{"compound": "AcAgTeO6", "space_group": "P312", "method": "mBEEF", "remark": "doubtful: the cells may be in different spin or electronic states, so their differences needn't come from the stated change", "formation energy [eV/atom]": -1.7}
{"compound": "Ni3Sn", "space_group": "P63/mmc", "system": "-1% uniaxial strain along [0001]", "expt.": "unstrained Ni3Sn (P63/mmc): volume 12.89 Å³/atom (diffraction)", "method": "DFT (PBEsol)", "volume [Å³/atom]": 12}
{"compound": "rhombohedral Ba3In4O9", "space_group": "R32", "method": "LAK", "remark": "doubtful", "hole mass (harmonic mean over directions) [m_e]": 1.638}
{"compound": "Ca3CoO6", "space_group": "Fm-3m", "method": "SCAN", "largest spin moment on one atom [μB]": 1.372}
{"compound": "hexagonal CuS", "space_group": "P6_3/mmc", "expt.": "CuS (hexagonal, P63/mmc): formation enthalpy -53 kJ/mol", "method": "HSE06 hybrid DFT", "remark": "doubtful: it includes the strain energy of another functional's geometry", "formation energy [eV/atom]": 0.0}
{"compound": "trigonal Ga6TeSe2S3", "space_group": "P3m1", "system": "+1.5% axial strain along [1-100] at fixed cross-section", "method": "rev-vdW-DF2", "energy relative to the unstrained cell [meV/atom]": 1.352, "uniaxial stress, positive in tension [GPa]": 1.347}
{"compound": "Pt4Ni3Sn", "space_group": "I4/mmm", "system": "no spin", "method": "r2SCAN meta-GGA", "volume [Å³/atom]": 14}
{"compound": "ScIrCoGe", "space_group": "F-43m", "method": "optB88-vdW", "net magnetic moment [μB/atom]": 0.3}
{"compound": "tetragonal Rh4Zn3As", "space_group": "I4/mmm", "method": "PET-MAD-S 1.6 (machine-learned potential)", "formation energy [eV/atom]": -0.5}
{"compound": "C12H10P2Te2", "space_group": "P1", "system": "at 4 GPa", "method": "rVV10", "hole mass (harmonic mean over directions) [m_e]": 0.759}
{"compound": "monoclinic Sn6S2PoTe3", "space_group": "C2/m", "method": "r2SCAN meta-GGA", "volume [Å³/atom]": 30}
{"compound": "trigonal Sc2BiSb", "space_group": "P3m1", "system": "P3m1 ordering, 12% unlike pairs", "method": "MACE-MPA-0 (machine-learned potential)", "energy relative to the P3m1 order with 25% unlike pairs [meV/atom]": -0.079}
{"compound": "orthorhombic HfTi7N8O4", "space_group": "Imm2", "method": "r2SCAN meta-GGA", "formation energy [eV/atom]": -2.2}
{"compound": "tetragonal C4H12Cl2CoN20", "space_group": "P4nc", "system": "pressure: 4 GPa", "method": "vdW-DF", "remark": "doubtful", "mean electron effective mass [m_e]": 3.41}
{"compound": "monoclinic C7H4BrNO", "space_group": "P2_1", "method": "r2SCAN+D3(BJ)-ATM", "mean electron effective mass [m_e]": 5.48}
{"compound": "hexagonal LuHI2", "space_group": "P6_3/mmc", "method": "PET-OMat-S+D3(BJ) (machine-learned potential)", "elastic constant C44 [GPa]": 6.87, "Poisson's ratio (Hill average)": 0.282}
{"compound": "monoclinic C5H8N4O4", "space_group": "Cc", "system": "pressure: 6 GPa", "method": "HSE06+D3(BJ)", "mean electron effective mass [m_e]": 3.25}
{"compound": "orthorhombic Ag2InAsS4", "space_group": "Aem2", "method": "DFT (PBEsol)", "volume [Å³/atom]": 23}
{"compound": "tetragonal Sc2FeSn4Ge2", "space_group": "I4/mmm", "method": "r2SCAN meta-GGA", "formation energy [eV/atom]": -0.1}
{"compound": "tetragonal Y2Ga2Sn2N", "space_group": "I4/mmm", "method": "r2SCAN meta-GGA", "volume [Å³/atom]": 22}
{"compound": "alpha-TiAu", "system": "+1.6% uniaxial strain parallel to [001]", "expt.": "unstrained TiAu (Pm-3m): volume 17.23 Å³/atom (diffraction)", "method": "DFT (PBEsol)", "volume [Å³/atom]": 16}
{"compound": "tetragonal CrNi6Sb", "space_group": "P4/mmm", "system": "-1.6% uniaxial strain parallel to [110]", "method": "MACE-MPA-0 (machine-learned potential)", "volume [Å³/atom]": 12}
{"compound": "monoclinic KBiSTe", "space_group": "Cm", "method": "HSE06 hybrid DFT", "remark": "doubtful: a label or description may not fit the structure that was computed", "computed band gap [eV]": 1.3}
{"compound": "tetragonal PICl6", "space_group": "P-42_1m", "system": "pressure: 2 GPa", "method": "HSE06+D3", "computed smallest direct gap [eV]": 3.694, "median energy of the optical transitions [eV]": 9.707}